Calculated properties

crystal, symmetry, lab value, method, volume per atom [Å³/atom]
CsCoS2, Immm, -, r2SCAN, 28.8
Pb3Mn5V2O16, "P-3m1, no. 164", volume 12.65 Å³/atom (diffraction), r2SCAN+U, 12.5
PbFeO(BO3), "Pnma, no. 62", "volume 12.39 Å³/atom (293 K, diffraction)", r2SCAN, 12.6
Rb2TeI6, Fm-3m, -, r2SCAN, 45.4